Calculated properties

Mg3GaAs (magnesium gallium arsenide) in Pm-3m, No. 221 | PET-MAD-S 1.6 (machine-learned potential) | lowest Γ-point phonon frequency excluding acoustic modes (imaginary reported as negative): -119.1 1/cm
Li3PbGaTe4 (lithium lead gallium telluride) in P-43m, No. 215 | BLYP (remark: without LO-TO splitting) | highest Γ-point phonon frequency: 299 1/cm
intermetallic Cu4Ag2GaSn in Amm2, No. 38, under biaxial strain of +1% in the (010) plane | WC | DOS within ~0.2 eV of E_F: 0.265 states/eV per atom
NdGeSi in Imma, No. 74, -4.5% (001) biaxial strain, out-of-plane dimension fixed | DFT (PBE) | maximum spin magnetic moment on a single atom: 3.040 Bohr magnetons | direction-averaged in-plane stress σ_ip (positive for tension): -7.260 GPa
ordered Hf0.5Zr0.5O2 in I-4m2, No. 119 | GW (G₀W₀@PBE) | calculated band gap: 5.82 eV
MgPb2O3 (magnesium lead oxide), two-dimensional crystal | DFT-LDA | electron affinity: 2.20 eV
MgCuW2O8 (magnesium copper tungsten oxide) in P2, No. 3 | optB88-vdW | DOS within ~0.4 eV of E_F: 0.229 states/eV per atom | spin polarization P close to the Fermi level: -71.29 % | maximum spin magnetic moment on a single atom: 0.585 Bohr magnetons
VPtTe4 in P2/m, -1% biaxial strain in the (001) plane | DFT (PBE) | DOS within ~0.2 eV of E_F: 0.533 states/eV per atom | spin polarization P close to the Fermi level: 40.56 % | maximum spin magnetic moment on a single atom: 2.062 Bohr magnetons
ordered Sn1.5Ge1.5N4 in Pm, No. 6 | DFT (PBEsol) | conduction-band effective mass: 0.17 m₀
TaSiC2 in P3m1, No. 156, under biaxial strain of +0.5% in the (0001) plane | PET-OMAD-S (machine-learned potential) | V/N: 12.3 Å³ per atom
Sr2CaTi2O7 (strontium calcium titanium oxide) in I4mm, No. 107 | DFT (PBE) | V/N: 12.9 Å³ per atom
Hg4S3Se in P3m1 | DFT (PBE) | formation enthalpy: -0.14 eV/atom
WTeO6 in R-3 | DFT (PBE) | V/N: 12.8 Å³ per atom
PbGeSSe in Pm | DFT-LDA | calculated band gap: 0.58 eV
SiO2 in Cc, -1.5% uniaxial strain along [100] | DFT (PBEsol) (remark: doubtful) | V/N: 15.6 Å³ per atom; vs lab value: unstrained SiO2 (Cc): volume = 14.74 Å³/atom (diffraction)
Ga2AlP2As in P3m1, No. 156 | PET-MAD-S 1.6 (machine-learned potential) | lowest Γ-point phonon frequency excluding acoustic modes (imaginary reported as negative): 66.88 1/cm
Pb6Se5Te in P3m1, No. 156 | DFT (PBE) (remark: doubtful) | average ε_∞: 11.64 | mean long-wavelength refractive index: 3.412
ordered GaTe0.5Se0.5 in P3m1, No. 156 | PBEsol+D3 | bulk modulus K: 30 GPa
GaAlP2 in P-4m2 | DFT-LDA | average ε_∞: 9.800 | mean long-wavelength refractive index: 3.131
BaCu2Se2 (barium copper selenide) in I4/mmm, No. 139 | r2SCAN meta-GGA | V/N: 21.7 Å³ per atom; vs lab value: volume = 21.52 Å³/atom (diffraction)
Cd2SSe in R3m, +1.8% shear strain between [11-20] and [0001] | DFT (PBE) | harmonic mean of the directional hole effective masses: 0.205 m₀ | E(ε) − E(0): 0.385 meV per atom | shearing stress (τ): 0.250 GPa
indium monoselenide (InSe), two-dimensional crystal | DFT (PBEsol) | electron affinity: 3.71 eV
gold dioxide (AuO2) in I41/amd, No. 141 | MACE-MPA-0 (machine-learned potential) | elastic Debye temperature θ_D: 171.1 K
Ti3AlB (titanium aluminum boride) in Pm-3m, No. 221, -3.6% axial strain along [110] at fixed cross-section | SevenNet-0 (machine-learned potential) | E(ε) − E(0): 8.472 meV per atom | σ (uniaxial, tension positive): -5.453 GPa
ordered Sr0.5Ca0.5TiO3 in Imm2, No. 44 | DFT (PBEsol) | unit-cell edge length a: 5.457 Å | lattice parameter b: 7.671 Å | unit-cell edge length c: 5.482 Å | crystal density: 4.623 g/cm³ | mean NN distance: 2.025 Å
SnTiS2Se2 in P3m1, No. 156 | TPSS | DOS within ~0.2 eV of E_F: 0.523 states/eV per atom
MgZnO2 in P4/mmm, -3% biaxial strain in the (001) plane | LDA+U | V/N: 8.9 Å³ per atom
NbHf2MoC4 (niobium hafnium molybdenum carbide) in Cmm2, No. 35 | DFT (PBE) | formation enthalpy: -0.13 eV/atom
intermetallic PtAgCuNi in Pmmm, No. 47 | DFT (PBEsol) | average electron speed at the Fermi level: 4.268 10⁵ m/s
SrTiO3 in P4mm | r2SCAN meta-GGA (remark: doubtful) | harmonic mean of the directional hole effective masses: 1.181 m₀
ordered Cd0.5Zn0.5Se0.5Te0.5 in Pmm2, No. 25, under biaxial strain of -0.8% in the (100) plane | B3LYP | calculated band gap: 1.71 eV
PdNi3GeSi in Pmma, No. 51, at 1.5 gigapascals | DFT (PBE) | largest Pd–ligand distance in the first coordination shell: 2.805 Å | volume change: -0.860 %